Simulation summary

Ba2Sc2O5 [Pbam] (at 2 GPa) was studied in HSE06, where its lattice constant a equals 5.931 Å, its unit cell dimension b equals 11.74 Å, its c lattice constant equals 3.967 Å, its crystallographic density Dx equals 5.346 g/cm^3, its ⟨dNN⟩ equals 2.157 Å and its smallest first-neighbour distance of barium equals 2.661 Å.
LaY2B6 [R-3m] was studied in r2SCAN, where its lattice constant a equals 5.793 Å, its c lattice constant equals 12.00 Å, its crystallographic density Dx equals 5.449 g/cm^3, its ⟨dNN⟩ equals 2.137 Å, its smallest first-neighbour distance of yttrium equals 2.752 Å and its longest Y bond length in the first coordination shell equals 2.777 Å.
Bi2TlS4Cl [C2/m] (at 1.5 GPa) was studied in HSE06, where its lattice constant a equals 12.57 Å, its unit cell dimension b equals 3.953 Å, its c lattice constant equals 8.415 Å, its crystallographic density Dx equals 6.941 g/cm^3, its ⟨dNN⟩ equals 2.689 Å and its average nearest-neighbor distance at the 6-coordinate Tl site equals 2.690 Å.
Within PBEsol, ScAlO3 [R-3] is found to have a lattice constant a of 5.109 Å, a c lattice constant of 12.89 Å, a crystallographic density Dx of 4.102 g/cm^3 and a ⟨dNN⟩ of 1.928 Å. In experiments on ScAlO3 (perovskite, Pnma), the density is 4.28 g/cm³.
Within r2SCAN, Zr3Rh2Ga4 [P-6] (at 4 GPa) is found to have a lattice constant a of 6.885 Å, a c lattice constant of 3.670 Å, a crystallographic density Dx of 8.359 g/cm^3, a ⟨dNN⟩ of 2.630 Å, a smallest first-neighbour distance of zirconium of 2.756 Å and a longest Zr bond length in the first coordination shell of 3.073 Å.
Within r²SCAN+D3(BJ), C28H26N4S4 [P-1] is found to have a lattice constant a of 5.251 Å, a c lattice constant of 18.09 Å, a crystallographic density Dx of 1.443 g/cm^3, a ⟨dNN⟩ of 1.199 Å, a smallest first-neighbour distance of sulfur of 1.725 Å and a longest S bond length in the first coordination shell of 1.753 Å. Measurements on C28H26N4S4 (P-1) find a = 5.27, b = 7.28, c = 18.461 Å (single crystal, 133 K, single-crystal X-ray diffraction, on the paper's own axes).
Zr4SnC2Se [P-6m2] (-0.75% biaxial strain in the (0001) plane) was studied in r2SCAN, where its lattice constant a equals 3.404 Å, its c lattice constant equals 13.68 Å, its crystallographic density Dx equals 7.098 g/cm^3, its ⟨dNN⟩ equals 2.476 Å, its smallest first-neighbour distance of zirconium equals 2.318 Å and its longest Zr bond length in the first coordination shell equals 2.322 Å.
Within r2SCAN, Na2CuSnCl6 [R3] (at 2 GPa) is found to have a lattice constant a of 6.631 Å, a c lattice constant of 17.78 Å, a crystallographic density Dx of 3.244 g/cm^3, a ⟨dNN⟩ of 2.518 Å, a smallest first-neighbour distance of copper of 2.426 Å and a longest Cu bond length in the first coordination shell of 2.482 Å.
SiO2 [P6322] was studied in HSE06, where its lattice constant a equals 5.093 Å, its c lattice constant equals 8.552 Å, its crystallographic density Dx equals 2.077 g/cm^3, its ⟨dNN⟩ equals 1.604 Å, its smallest first-neighbour distance of oxygen equals 1.601 Å and its longest O bond length in the first coordination shell equals 1.608 Å. Experiment gives it a = 5.01 Å (β-tridymite (intermediate)). Experiment gives SiO2 (hexagonal) a density of 2.65 g/cm³ (298 K).
Within r2SCAN, AgTeS2 [Pmn21] (+1% biaxial strain in the (010) plane) is found to have a lattice constant a of 3.689 Å, a unit cell dimension b of 7.445 Å, a c lattice constant of 7.370 Å, a crystallographic density Dx of 4.915 g/cm^3, a ⟨dNN⟩ of 2.371 Å and a smallest first-neighbour distance of tellurium of 2.315 Å.
powellite (CaMoO4) (+2% biaxial strain in the (001) plane) was studied in PBEsol, where its lattice constant a equals 5.314 Å, its c lattice constant equals 11.14 Å, its crystallographic density Dx equals 4.222 g/cm^3, its ⟨dNN⟩ equals 1.888 Å, its smallest first-neighbour distance of oxygen equals 1.783 Å and its longest O bond length in the first coordination shell equals 1.783 Å. In the lab, unstrained CaMoO4 (H0_4, I41/a) shows a = 5.24, c = 11.46 Å. In the lab, unstrained CaMoO4 (tetragonal, I41/a) shows a density of 4.35 g/cm³ (298 K).
WPd4 [R-3m] was studied in r2SCAN, where its lattice constant a equals 2.773 Å, its c lattice constant equals 33.90 Å, its crystallographic density Dx equals 13.45 g/cm^3 and its ⟨dNN⟩ equals 2.745 Å.